Computed values

With hybrid DFT (HSE06), we obtain for NiP3Si2 (Imm2, No. 44) an average DOS within approximately ±0.2 eV of the Fermi level of 0.114 states/eV per atom.
Calculations on C5V2W3 (Amm2, No. 38) with r²SCAN+D3(BJ) yield an average DOS within approximately ±0.2 eV of the Fermi level of 0.584 states/eV per atom.
With DFT (PBEsol), we obtain for Cl5FKPdRb2 (Cm, No. 8) an average DOS within approximately ±0.4 eV of the Fermi level of 0.314 states/eV per atom, a Voigt–Reuss–Hill shear modulus of 4.95 GPa, an E_Hill of 13.75 GPa, a highest Gamma-point phonon wavenumber of the calculated cell of 443.3 cm⁻¹, a mixing enthalpy with respect to I4/m Rb2KPdF6 and I4/m Rb2KPdCl6 of -4.815 meV per atom and a Hill-averaged Poisson ratio of 0.389.
Calculations on Cd3S3TeZn (R3m, No. 160) with DFT (PBEsol) (remark: doubtful) yield an average ε_∞ of 7.303 and a directionally averaged long-wavelength refractive index of 2.702.
With PET-OMat-S (machine-learned potential), we obtain for CdZn5S6 (P-4m2) an average lattice thermal conductivity at 300 K of 13.30 W/(m K), a κ_L perpendicular to c at 300 K of 14.41 W/(m K), a c-axis lattice thermal conductivity at 300 K of 11.07 W/(m K) and an isotopically pure lattice thermal conductivity κ_pure at 300 K, averaged over x, y and z of 14.10 W/(m K).
Calculations on Ba2PtSe (P4/mmm, No. 123) with DFT (PBEsol) yield a hole effective mass (harmonic mean over directions) of 0.275 m_0, a Voigt–Reuss–Hill shear modulus of 21.20 GPa, an E_Hill of 54.28 GPa, a c11 of 67.44 GPa and a c12 of 42.55 GPa.
With rSCAN, we obtain for HfO3Sn (R-3c, No. 167) a volume of 13.6 A^3/atom.
With PET-OMAD-S (machine-learned potential), we obtain for WRuN (P2/m) a ΔE_f of -0.10 eV/atom.
With DFT (PBEsol), we obtain for Al2Ga2N3Sb (Cmm2, No. 35) a ΔE_f of -0.28 eV/atom.
Calculations on Cu3N (P6322) with DFT (r2SCAN) yield a min. optical phonon freq. at Γ (imag. as negative) of -57.42 cm⁻¹.
With r²SCAN+SOC, we obtain for C2GeInSc4 (P-6m2, No. 187) an average DOS within approximately ±0.2 eV of the Fermi level of 0.330 states/eV per atom.
Calculations on In4GaAsSb4 (R3m) (at 3 GPa) with DFT (PBEsol) yield a calculated VBM–CBM gap of 0.00 eV.
Calculations on CsCoO2 (P4/nmm) with r²SCAN+rVV10 (remark: not the ground state; doubtful: it relaxed to a cell whose proportions differ from the given one's by over 8%) yield a ΔE_f of -1.39 eV/atom.
Calculations on BiSbSe3 (P21/m) with PET-OMAD-S (machine-learned potential) yield a min. optical phonon freq. at Γ (imag. as negative) of 35.47 cm⁻¹.
With DFT (r2SCAN), we obtain for Cd2Ge2P3Sb (C2, No. 5) a conduction-band effective mass of 0.07 m_0.
With DFT (PBEsol), we obtain for C2HfTa2V (Pm, No. 6) a volume of 13.4 A^3/atom.
Measurements on unstrained TaS2 (2H, P63/mmc) find a highest zone-centre phonon of 404 cm⁻¹ (single crystal, 300 K, Raman spectroscopy). With HSE06+D3(BJ), we obtain for 3R-tantalum(IV) sulfide ((0001)-plane biaxial strain: -2%) (remark: without LO-TO splitting) a highest Γ-point phonon frequency of 428 cm⁻¹.
Calculations on AuAgCuZn (F-43m) with DFT (r2SCAN) yield an electron-phonon resistivity at 300 K of 5.5 μΩ·cm.
In experiments on unstrained Ba2O6SbSc (tetragonal), the static permittivity is 24.3 (at 1 MHz). Calculations on double perovskite Ba2O6SbSc ((001)-plane biaxial strain: +2.25%) with DFT (r2SCAN) yield a static k value of 24.7.
Calculations on Cs2Ge2O3 (R-3m, No. 166) with GAM yield a Debye characteristic temperature from elastic data of 223.0 K.
With r²SCAN+D3(BJ), we obtain for ordered SbSe0.5S1.5 (Cm, No. 8) a volume of 25.7 A^3/atom.
Calculations on Cu2In2Se5Zn (Cm, No. 8) with SevenNet-0 (machine-learned potential) yield a bulk modulus B of 50 GPa.
With PET-MAD-S 1.6 (machine-learned potential), we obtain for AlCaIn5 (P4/mmm, No. 123) (remark: without LO-TO splitting) a highest Γ-point phonon frequency of 224 cm⁻¹.
Calculations on TiSiC2 (P3m1) (at 3 GPa) with DSH yield a calculated VBM–CBM gap of 1.91 eV.